Simulation summary

tetragonal TaO2 (space group I41/a, tetragonal) was studied in HSE, where its calculated min. direct gap equals 1.58 eV and its calculated electronic band gap Eg with SOC included equals 1.31 eV. Experimentally, TaO2 (P42/mnm) has a band gap of 0.3 eV (film, spectroscopic ellipsometry).

reidite (ZrSiO4) was studied in HSEsol, where its calculated min. direct gap equals 6.17 eV, its calculated density equals 5.29 g/cc and its E_compound − E_competing phases equals 58 meV/atom. Experimentally, ZrSiO4 (I41/a) has a density of 5.16 g/cm³ (reidite, scheelite type).

Within HSE, α-SrSiO3 (space group C2/c) is found to have a calculated min. direct gap of 6.48 eV and a calculated electronic band gap Eg with SOC included of 6.42 eV.

Within HSEsol, La2ZnNiO6 (space group P21/c) is found to have a calculated min. direct gap of 2.55 eV, a calculated electronic band gap Eg with SOC included of 2.21 eV, a calculated density of 7.42 g/cc and an E_compound − E_competing phases of 6 meV/atom.

orthorhombic Zn5CdRb2O7 (space group Pmn21, orthorhombic) was studied in HSE, where its calculated min. direct gap equals 2.22 eV and its calculated electronic band gap Eg with SOC included equals 2.22 eV.

Nd5GaGe2O13 (space group P21/m) was studied in HSE (remark: 4f levels left out), where its calculated min. direct gap equals 5.34 eV.

rhombohedral AlBePTe (space group R3m, rhombohedral) was studied in HSE06+D3, where its calculated min. direct gap equals 3.32 eV, its calculated electronic band gap Eg with SOC included equals 1.93 eV, its calculated density equals 3.93 g/cc and its E_compound − E_competing phases equals 20 meV/atom.

Within HSE, trigonal HfIn2N2 (space group P-3m1, trigonal) is found to have a calculated min. direct gap of 1.13 eV and a calculated electronic band gap Eg with SOC included of 0.90 eV.